Within MS2, the gallium bromide GaBr3 (P21/c) is found to have an a-axis lattice constant of 9.123 angstrom, a unit cell dimension b of 5.933 angstrom, a cell parameter along the c axis of 11.401 angstrom and a unit-cell angle β of 108.09 degrees.
When AlO(OH) (Pnma) is measured, the shear modulus is 117.2 GPa (by Brillouin spectroscopy, on a single crystal). Within B3LYP, diaspore (AlO(OH)) (Pnma) is found to have a polycrystalline shear modulus G of 113 GPa, an E_iso of 268 GPa, a ν_iso of 0.190, a stiffness matrix element C11 of 306 GPa, a stiffness matrix element C12 of 98.0 GPa and a stiffness matrix element C13 of 60.7 GPa.
When CeO2 (Fm-3m) is measured, the shear modulus is 82.7 GPa (cubic fluorite, ceramic, ultrasonic shear sound speed and XRD density), the Young's modulus is 249 GPa (fluorite, polycrystal, 298 K), the Poisson's ratio is 0.311 (cubic), the C11 is 403 GPa (Brillouin scattering) and the C12 is 105 GPa (Brillouin scattering). Within GGA-PBEsol, ceria (CeO2) (Fm-3m) is found to have a polycrystalline shear modulus G of 80.1 GPa, an E_iso of 211 GPa, a ν_iso of 0.317, a stiffness matrix element C11 of 358 GPa, a stiffness matrix element C12 of 109 GPa and a stiffness matrix element C13 of 109 GPa.
Experiment gives LaCuOSe (P4/nmm) a = 4.067, c = 8.797 Å (diffraction). LaCuOSe (P4/nmm) was studied in r²SCAN, where its a-axis lattice constant equals 4.057 angstrom and its cell parameter along the c axis equals 8.815 angstrom.
Within r2SCAN, at 300 K with vibrations, spinel ZnGa2O4 is found to have a mean atomic volume of 10.4 Å³ per atom.
In experiments on BeH2 (Ibam), a = 4.16, b = 9.082, c = 7.707 Å (diffraction, on the paper's own axes). Within HSE, body-centered orthorhombic BeH2 is found to have an a-axis lattice constant of 4.127 angstrom, a unit cell dimension b of 8.926 angstrom and a cell parameter along the c axis of 7.621 angstrom.
Within PBE0, the lead bismuth vanadium oxide Pb3BiV3O12 (Cc) is found to have an a-axis lattice constant of 10.878 angstrom, a unit cell dimension b of 15.389 angstrom, a cell parameter along the c axis of 9.404 angstrom and a unit-cell angle β of 125.32 degrees.
Experiment gives NaB3O5 (P21/c) a volume of 11.12 Å³/atom (diffraction). NaB3O5 (P21/c) was studied in revPBE+D3, where its mean atomic volume equals 11.3 Å³ per atom.